DFT results

compound, space group, case, theory, remark, ω_max(Γ) [cm⁻¹], measured
strontium magnesium fluoride (SrMgF4), I4_1/a, -, r²SCAN, without LO-TO splitting, 521, -
tin telluride (SnTe), Pnma, (100) in-plane biaxial strain of -2%, rVV10, without LO-TO splitting, 126, -
ScBiOS2, Ima2, -, PBEsol, without LO-TO splitting, 554, -
B20 MnSi, -, (001) in-plane biaxial strain of +1.5%, PBEsol, without LO-TO splitting, 468, "unstrained MnSi (P213): highest zone-centre phonon = 452 cm⁻¹ (single crystal, 17 K, Raman scattering)"
strontium gold indium germanide (SrAuIn2Ge), I4mm, -, PET-OMat-S (machine-learned potential), without LO-TO splitting, 184, -
cadmium selenide (CdSe), R3m, in the unit cell of CdS, r²SCAN, without LO-TO splitting, 232, -
LiZrRhSn, F-43m, -, PET-MAD-S 1.6 (machine-learned potential), without LO-TO splitting, 354, -
silver indium selenide (AgInSe), Cmcm, -, PBEsol, without LO-TO splitting, 179, -
Zn2ScIn3O8, R-3m, -, r2SCAN+D3(BJ)-ATM, without LO-TO splitting, 611, -
hafnium niobium molybdenum carbide (HfNbMo2C4), Cmmm, -, PET-MAD-S 1.6 (machine-learned potential), without LO-TO splitting, 734, -
ordered K0.5Li0.5CuBr2, I222, -, r²SCAN, without LO-TO splitting, 303, -
RbAu3Si, R3m, "+1.5% biaxial strain in the (11-20) plane, other dimensions held", PBEsol, without LO-TO splitting, 284, -
InHBrI, R3m, -, r2SCAN+D3(BJ), doubtful: it relaxed to a cell whose proportions differ from the given one's by over 8%; without LO-TO splitting, 905, -
gallium tin selenide (GaSnSe3), P-31m, (0001) in-plane biaxial strain of +0.75%, rVV10, without LO-TO splitting, 212, -
thallium selenide (Tl2Se), P-3m1, in the unit cell of In2Se, vdW-DF-cx, without LO-TO splitting, 125, -
ordered Ba0.5Ca0.5S, R-3m, (0001) in-plane biaxial strain of +1.6%, PBEsol, without LO-TO splitting, 237, -
rocksalt CaO, Fm-3m, (111) in-plane biaxial strain of +1.6%, LDA, without LO-TO splitting, 277, unstrained CaO (Fm-3m): highest zone-centre phonon = 295 cm⁻¹ (infrared dielectric response)
In2AlN2Sb, P3m1, -, r²SCAN, without LO-TO splitting, 787, -
fergusonite LaNbO4, C2/c, (010) in-plane biaxial strain of +2%, r²SCAN, without LO-TO splitting, 794, "unstrained LaNbO4 (monoclinic fergusonite, C2/c): highest zone-centre phonon = 803.4 cm⁻¹ (powder, 300 K, Raman spectroscopy)"
SrZnAsI, R-3m, -, PET-OMat-S+D3(BJ) (machine-learned potential), without LO-TO splitting, 204, -
CdZn5S4Se2, P3m1, -, PBEsol, without LO-TO splitting, 338, -
TiMoAl intermetallic, P6_3/mmc, -, HSE06, without LO-TO splitting, 394, -
calcium manganese arsenide (CaMn2As2), P-3m1, "(0001)-plane biaxial strain: +3%, cell clamped out of plane", SevenNet-l3i5 (machine-learned potential), not the ground state; without LO-TO splitting, 230, -
LaBS3, C2/m, -, r²SCAN, without LO-TO splitting, 691, -
calcium tin copper arsenide (Ca3Sn2Cu2As4), P-3m1, -, HSE06, without LO-TO splitting, 245, -
CuGa3As2Te2, P-4m2, -, PET-OMat-S (machine-learned potential), without LO-TO splitting, 245, -
hexagonal TaB2, -, -, r²SCAN, without LO-TO splitting, 810, -
cadmium mercury zinc telluride (Cd3HgZn2Te6), P3m1, under 1 GPa, PBEsol, without LO-TO splitting, 192, -
Mo2C, P-3m1, -, PET-MAD-S 1.6 (machine-learned potential), without LO-TO splitting, 612, -
Ca2AlTaO6, Fm-3m, on the lattice of Sr2AlTaO6, HSE06, without LO-TO splitting, 882, -
magnesium oxide (MgO), R3m, -, PET-OMAD-S (machine-learned potential), without LO-TO splitting, 635, "MgO (rocksalt, Fm-3m): highest zone-centre phonon = 401 cm⁻¹ (powder, IR absorption)"
Au3VSSe3, R3m, on the lattice of Ag3VSSe3, PBEsol, without LO-TO splitting, 367, -